Simulation summary

With PBE+D3(BJ), we obtain for HfPtSe4 (P-3m1) a calculated E_gap of 0.00 eV.

With PBE, we obtain for TiCo2NiSi2 (Pmc21) (+1.5% strain applied along the [100] axis) a density of states within about 0.4 eV of the Fermi energy of 0.693 states/eV per atom.

Calculations on Sr2RuSnO6 (I4/m) with PBEsol yield an average volume per atom of 12.7 Å3/atom.

With PET-OMAD-S (machine-learned potential), we obtain for B3Nb3N8 (P-6) an average volume per atom of 11.0 Å3/atom.

Calculations on BaHf3O6 (P4/mmm) with MACE-MPA-0 (machine-learned potential) yield an average volume per atom of 14.3 Å3/atom.

With PBE, we obtain for CoNi4Si10 (Immm) (+3% strain applied along the [001] axis) a length of lattice vector a of 3.841 Å, a length of lattice vector b of 5.291 Å, a c-axis lattice parameter of 19.76 Å, a density of 4.751 g cm⁻³, a mean distance to the closest neighbouring atom of 2.338 Å and a smallest first-neighbour distance of nickel of 2.339 Å.

With PBEsol, we obtain for Ti4Al2CN (P-3m1) ((0001) in-plane biaxial strain of -0.5%) a length of lattice vector a of 2.989 Å, a c-axis lattice parameter of 13.60 Å, a density of 4.285 g cm⁻³, a mean distance to the closest neighbouring atom of 2.260 Å, a smallest first-neighbour distance of carbon of 2.076 Å and a maximum first-shell bond length around carbon of 2.076 Å. Experiment gives unstrained Ti2AlC0.5N0.5 (alloy, hexagonal, P63/mmc) a density of 4.2 g/cm³ (polycrystal, experimental density).

With r²SCAN, we obtain for SnMgO2 (P4mm) (remark: doubtful) a hole conductivity effective mass (directional harmonic mean) of 1.656 mₑ.

Calculations on 3R-WS2 (-1.6% strain applied along the [11-20] axis) with GFN1-xTB (tight binding) yield an E_strain of 2.791 meV per atom and a longitudinal stress in uniaxial tension (+) or compression (−) of -3.369 GPa.

With PBE, we obtain for CaFeGa9 (P63/mmc) an average volume per atom of 18.2 Å3/atom.

Calculations on SrGeCO (P3m1) with MACE-MPA-0 (machine-learned potential) yield an average volume per atom of 19.4 Å3/atom.

With PET-OMAD-S (machine-learned potential), we obtain for ordered MgS0.5Te0.5 (P3m1) ((11-20) biaxial strain, ε∥ = +2.4%, ε⊥ = 0) (remark: without LO-TO splitting) a maximum zone-center phonon frequency (no LO-TO splitting) of 314 1/cm.

Calculations on ZnTe (F-43m) (+1.5% strain applied along the [110] axis) with bond-order (force field) yield an E_strain of 1.067 meV per atom and a longitudinal stress in uniaxial tension (+) or compression (−) of 0.816 GPa.

With LDA, we obtain for Co2OS (R-3m) (spin polarisation off) (remark: doubtful: it includes the strain energy of another functional's geometry) a ΔE vs. the FM-initialized calculation of -2.30 meV per Co atom.

With PBE, we obtain for w-BN ((11-20) in-plane biaxial strain of +0.8%) an average volume per atom of 6.0 Å3/atom. As measured, unstrained BN (F-43m) has a volume of 5.91 Å³/atom (diffraction).

With MS2, we obtain for Li2NbSe2 (Fmm2) a density of states within about 0.4 eV of the Fermi energy of 0.638 states/eV per atom.

With PBE, we obtain for ordered In0.4Al0.6P0.4As0.6 (R3m) an average volume per atom of 24.6 Å3/atom.

With PBEsol, we obtain for wurtzite MgTe (P63mc) (-2.4% biaxial strain in the (0001) plane) a calculated E_gap of 2.36 eV. In the lab, unstrained MgTe (β, wurtzite, P63mc) shows a band gap of 3.49 eV (direct).

Calculations on a 2D slab of Mo3S4Te2 (-1.6% uniaxial strain along the shortest lattice vector) with PBEsol yield a length of lattice vector a of 3.202 Å, a length of lattice vector b of 16.84 Å, a mean distance to the closest neighbouring atom of 2.456 Å, a distance between the outermost atomic planes of 3.534 Å, a smallest first-neighbour distance of molybdenum of 2.380 Å and a maximum first-shell bond length around molybdenum of 2.706 Å.

Calculations on MnCoS2 (R-3m) with PBEsol yield a density of states within about 0.2 eV of the Fermi energy of 0.720 states/eV per atom, a mean Fermi speed of 3.161 10⁵ m/s, a degree of spin polarisation around EF of -46.01 % and a maximum atom-resolved spin moment of 3.759 Bohr magnetons.

With PBE, we obtain for MgHgBi (F-43m) (remark: doubtful) a lowest zone-center optical phonon frequency (negative if imaginary) of 73.54 1/cm.

With PBEsol, we obtain for Zn2Cd2Se3Te (P3m1) a Debye temperature from elastic constants of 206.0 K.

Calculations on SnMgS2 (P-6m2) with LDA yield a calculated E_gap of 0.38 eV.

Calculations on Mo3Si5C8 (P3m1) ((10-10) biaxial strain, ε∥ = +2%, ε⊥ = 0) with r²SCAN yield a mean distance to the closest neighbouring atom of 1.937 Å, a smallest first-neighbour distance of carbon of 1.887 Å and a maximum first-shell bond length around carbon of 2.173 Å.